Calculated properties

According to GGA-PBE, orthorhombic Nb₄V₂Ge₅ (#72) has an atomic volume of 15.9 A^3/atom.

According to EAM (force field), tetragonal Fe₂Co₃Cu₃ (#99) has a lowest ω_opt(Γ) (< 0 if imaginary) of 126.9 cm-1.

At the GGA-PBE level, PtCu2Co2 (R3m) shows a D(E) averaged from about 0.2 eV below to about 0.2 eV above E_F of 0.995 states/eV per atom, a spin polarization near the Fermi level of -66.80 %, a largest on-site spin moment of 1.753 μB, an unscreened plasma energy averaged over polarisation directions of 6.079 eV, a basal-plane Drude plasma energy ħω_p of 6.430 eV and a direction-averaged ρλ of 6.948 10⁻¹⁶ Ω m².

At the rSCAN level, monoclinic GeC (#6) shows a D(E) averaged from about 0.4 eV below to about 0.4 eV above E_F of 0.196 states/eV per atom.

At the GGA-PBEsol level, Mo shows an elastic constant C44 of 105.9 GPa, a VRH Poisson's ratio of 0.306, an aggregate compressional wave velocity V_P of 6.562 km s⁻¹, a transverse elastic wave velocity in the polycrystal of 3.468 km s⁻¹ and a Debye temperature from elastic wave velocities of 464.3 K. Measurements on Mo (Im-3m) find a C44 of 110 GPa (single crystal, 293 K, ultrasonic), a Poisson's ratio of 0.32, a longitudinal speed of sound of 6.3 km/s, a transverse speed of sound of 3.489 km/s (bcc, polycrystal) and a Debye temperature of 380 K (bcc, 298 K).

According to r²SCAN, cubic CoPt (#221) has a D(E) averaged from about 0.2 eV below to about 0.2 eV above E_F of 0.790 states/eV per atom, a spin polarization near the Fermi level of -79.98 % and a largest on-site spin moment of 2.171 μB. As measured, CoPt (CuAuI type, P4/mmm) has an ordered moment of 1.6 μB (for Co, ordered).

According to WC, monoclinic Co₈Si₃Ge (#6) (-3% uniaxial strain parallel to [010]) (remark: doubtful: the average over energy may be far from the value at the Fermi level itself, and can even change the other way) has a D(E) averaged from about 0.4 eV below to about 0.4 eV above E_F of 1.007 states/eV per atom.

At the HSE06@PBE level, galena (PbS) (Fm-3m) (+1% biaxial strain in the (001) plane) shows a calculated VBM–CBM gap of 0.92 eV. Experimentally, unstrained PbS (Fm-3m) has a band gap of 0.41 eV (powder, diffuse reflectance).